With optB88-vdW, we obtain for TiInF6 (R-3m) a total magnetic moment per atom of 0.00 μB/atom.

With r²SCAN+rVV10, we obtain for trigonal Ca₂CoI₆ (P3̄1m, no. 162) (under an applied pressure of 1 GPa) an atomic volume of 35.7 Å³ per atom.

Calculations on TiTaRu2Ga4 (P4mm) (on the lattice of TiTaRu2Al4) with r²SCAN-L yield a calculated band gap Eg of 0.00 eV.

Calculations on tetragonal Y₃CoZn₂ (P4/mmm, no. 123) with DFT (PBEsol) yield an a-axis length of 3.419 Å, a c lattice constant of 10.50 Å, a mass per unit volume of 6.176 g cm⁻³, a ⟨dNN⟩ of 2.953 Å, a min. Co–1NN distance of 2.895 Å and a distance from cobalt to the furthest atom in its first coordination sphere of 2.895 Å.

Calculations on Sn8Pb (I4/mmm) with DFT-LDA (remark: doubtful) yield a DOS near EF (about ±0.2 eV) of 0.502 states/eV per atom.

With DFT-LDA, we obtain for tetragonal CrAl₃ (I4/mmm, no. 139) (uniaxially strained by +2% along [001], zero transverse strain) (remark: not the ground state) a strain-induced change in total energy of 3.395 meV atom⁻¹ and a uniaxial stress (tension positive) of 4.065 GPa.

Experiment gives Fe3N (P6322) an ordered moment of 2 μB (powder, for Fe, SQUID magnetometry). With PBEsol+SOC, we obtain for hexagonal Fe₃N (P6₃22, no. 182) (moments alternating up-down-up-down) a maximum spin magnetic moment on a single atom of 1.505 μ_B, a maximum magnitude of the site-projected orbital moment of 0.036 μ_B and an energy referenced to the calculation started from parallel spins of 142.6 meV per Fe atom.

With rev-vdW-DF2, we obtain for orthorhombic Cu₂CdSiSe₂Te₂ (Fmm2, no. 42) (-2.25% (100) biaxial strain, out-of-plane dimension fixed) a calculated band gap Eg of 0.32 eV.

With DFT (PBEsol), we obtain for HfAuSi2 (P4/nmm) a formation enthalpy of -0.43 eV per atom.

With DFT (PBEsol), we obtain for rhombohedral BaCaPCl (R3m, no. 160) a lowest q = 0 optical phonon frequency ν_opt (minus sign if imaginary) of 88.01 cm⁻¹, a mean electronic dielectric constant ε∞ of 5.900 and a mean long-wavelength refractive index of 2.429.

With rVV10, we obtain for FeMoSe4Cl (P4/nmm) (remark: without LO-TO splitting) a highest-frequency Γ mode without LO–TO splitting of 302 cm⁻¹.

With rev-vdW-DF2, we obtain for trigonal NiPt₃O₈ (P3̄m1, no. 164) ((0001) in-plane biaxial strain of +1.5%) a directional harmonic mean hole mass ⟨1/mh*⟩⁻¹ of 2.621 m_e, a strain-induced change in total energy of 5.989 meV atom⁻¹ and an average in-plane stress (tensile positive) of 5.740 GPa.

With DFT-LDA, we obtain for trigonal Hf₄WSe₆Te₄ (P3m1, no. 156) a DOS near EF (about ±0.4 eV) of 0.333 states/eV per atom.

Calculations on tetragonal MgTe (P4₂/mnm, no. 136) (-1% axial strain in the [100] direction) with TASK yield a median optical transition energy of 7.209 eV.

With DFT (PBEsol), we obtain for orthorhombic MoRu₂B₄ (Immm, no. 71) (fixed MoFe₂B₄ cell) a ⟨dNN⟩ of 1.918 Å and an average distance from the Ru site to its 7 nearest neighbors of 2.144 Å.

Calculations on tetragonal Ta₅VPd₂ (P4̄m2, no. 115) with MACE-MPA-0 (machine-learned potential) yield a formation enthalpy of -0.15 eV per atom.